{"compound": "TiGe2O6", "space_group": "C222", "method": "DFT-PBE", "remark": "without LO-TO splitting", "highest zone-center phonon [cm-1]": 970}
{"compound": "monoclinic LiNbO₂S", "space_group": "#9", "method": "HSE06@PBE", "calculated smallest direct gap [eV]": 2.030}
{"compound": "monoclinic ordered Mg₀.₃₇₅Zn₀.₆₂₅O", "space_group": "#8", "system": "-2.25% biaxial strain in the (100) plane, other dimensions held", "method": "DFT-PBEsol", "hole mass (harmonic mean over directions) [m_e]": 0.745, "energy relative to the unstrained cell [meV/atom]": 12.92, "mean in-plane stress, positive in tension [GPa]": -7.758}
{"compound": "orthorhombic MgFeCr₄O₈", "space_group": "#44", "system": "-0.75% uniaxial strain along [100]", "method": "SevenNet-0 (machine-learned potential)", "volume [Å³/atom]": 11.0}
{"compound": "rhombohedral MgGeO₃", "space_group": "#155", "method": "MACE-MPA-0+D3(BJ) (machine-learned potential)", "shear modulus (Hill average) [GPa]": 98.56, "Young's modulus (Hill average) [GPa]": 248.5, "elastic constant C11 [GPa]": 306.2, "elastic constant C12 [GPa]": 121.1, "elastic constant C13 [GPa]": 93.40, "elastic constant C33 [GPa]": 328.3}
{"compound": "rhombohedral Eu₂Fe₁₅Ga₂B₃", "space_group": "#166", "method": "PBE+U", "lattice constant a [Å]": 8.833, "lattice constant c [Å]": 12.58}
{"compound": "orthorhombic ZnGeO₂", "space_group": "#36", "method": "DFT-PBE", "volume [Å³/atom]": 12.3}
{"compound": "trigonal ordered Hg₀.₅Cd₀.₅S₀.₇₅Se₀.₂₅", "space_group": "#156", "method": "DFT-PBE", "lowest optical phonon at the zone centre (negative if imaginary) [cm⁻¹]": 22.21}
{"compound": "monoclinic W₂MoGeSi₅", "space_group": "#8", "system": "+1.5% biaxial strain in the (001) plane", "method": "DFT-PBE", "calculated band gap [eV]": 0.00}
{"compound": "CdSnO2", "space_group": "P4mm", "method": "TPSS", "remark": "doubtful: it includes the strain energy of another functional's geometry", "formation energy [eV/atom]": -1.03}
{"compound": "rhombohedral CSi₉", "space_group": "#160", "method": "PET-MAD-S 1.6 (machine-learned potential)", "elastic constant C44 [GPa]": 58.61, "Poisson's ratio (Hill average)": 0.246, "Vickers hardness (empirical estimate) [GPa]": 9.136, "longitudinal speed of sound in a polycrystal [km/s]": 8.610, "transverse speed of sound in a polycrystal [km/s]": 4.995, "elastic Debye temperature [K]": 628.2}
{"compound": "rhombohedral Sb", "method": "DFT-PBEsol", "volume [Å³/atom]": 29.8, "experiment": "volume = 29.99 Å³/atom (78 K, diffraction)"}